First-principles data

## Ti4AuZnC2 (P-6m2), (11-20) surface, 4.5 Å film
PBEsol results
calculated energy band gap: 0.00 eV

## CsRbCaH4 (Cmcm)
HSE06 results
calculated energy band gap: 4.22 eV

## Bi2Te2Se (C2/m)
vdW-DF3-opt2 results
remark: doubtful: the gap is so narrow that the bands may be crossed or inverted
calculated energy band gap: 0.10 eV
measured: Bi2Te2Se (kawazulite, rhombohedral tetradymite-type, R-3m): band gap = 0.3 eV (single crystal, 295 K, infrared reflectance with Kramers-Kronig analysis)

## AtBr2Cl (Cmc21)
optB88-vdW results
calculated energy band gap: 1.02 eV

## MnFeS2 (P-4m2), 2D sheet, 1L
r²SCAN+SOC results
calculated energy band gap: 0.00 eV

## LaTl5Te4 (C2/m)
r²SCAN results
calculated energy band gap: 1.17 eV

## AgCuF3 (Pnma), (001) surface, 11.0 Å film
HSE06 results
calculated energy band gap: 2.82 eV

## Zr2C, (001) film, about 9 Å thick, with V for the outermost Zr
PBEsol results
calculated energy band gap: 0.00 eV

## SrCaSi (F-43m), (110) surface, 12.9 Å thick film
MS-PBEl results
calculated energy band gap: 0.55 eV

## H3OBr (R3m), 2D sheet, 2-layer slab
HSEsol results
calculated energy band gap: 5.75 eV

## HfNb2IrO8 (Cmmm), (100) surface, 10.2 Å thick film
vdW-DF2 results
calculated energy band gap: 0.00 eV

## Co3In2O8 (C2/m), (110) surface, 4.9 Å film
HSE06 results
calculated energy band gap: 1.36 eV

## YMn3Al3GaO12 (R-3)
r²SCAN results
remark: not the ground state
calculated energy band gap: 2.73 eV

## Y4PtCu3 (Pmm2)
HSE06 results
calculated energy band gap: 0.00 eV

## CaTl3 (Pm-3m), (111) surface, 22.0 Å thick film
HSE06 results
calculated energy band gap: 0.00 eV
measured: bulk CaTl3 (Pm-3m): band gap = 0 eV (a metal, no gap)

## ordered Hf0.5Ti0.5VO4 (Cmmm), (100) surface, 9.7 Å thick film
HSE06 results
remark: doubtful
calculated energy band gap: 1.68 eV